First-principles data

Crystal	Symmetry	Theory	V/N [A^3/atom]	experiment
MgPd3Ga	Cmcm	r²SCAN	15	-
zinc metasilicate	Ibam	r²SCAN	12	ZnSiO3 (C2/c): volume = 11.05 Å³/atom (diffraction)
BiAuF8	P2_1/m	r²SCAN+rVV10	14	-
Cs2AgPdCl5	P4/mmm	r²SCAN+rVV10	29	-
Sr2Pd4SnGe3	P-4m2	r²SCAN	21	-
Ti6NiPd5	C2/m	r²SCAN	15	-
NaCaGeBr5	C2/c	r²SCAN+rVV10	32	-
Na3Sc3RuO8	R-3m	r²SCAN	12	-
BaLaAgS3	Cmcm	r²SCAN+rVV10	26	-
Na2HgZrSe4	P2/m	r²SCAN+rVV10	24	-
Zr2AuC	Cmcm	r²SCAN	17	-
Ba3Al2Ge2	Immm	r²SCAN	32	-
Tm3Cu4Ge4	Immm	r²SCAN	17	volume = 17.05 Å³/atom (diffraction)
CaMg2Sn3	Cmmm	r²SCAN	25	-
AgIrCl6	C2	r²SCAN+rVV10	24	-
Rb4LiCe3S8	R-3m	r²SCAN+rVV10	28	-
K3SbBr6	P2_1/c	r²SCAN+rVV10	35	-
RbSrSbS4	P2_1/m	r²SCAN+rVV10	30	-
Ag2MgPdF6	C2/m	r²SCAN	13	-
CsRb2O	C2/c	r²SCAN+rVV10	47	-
Ac3CuMn2O9	P-3m1	r²SCAN+U	12	-
Na4Ni5(PO4)2(P2O7)2	P2_1/c	r²SCAN+U	11	-
CeLu3Ru3	R3m	r²SCAN	21	-
BaCuVTe3	Cmcm	r²SCAN+rVV10	28	-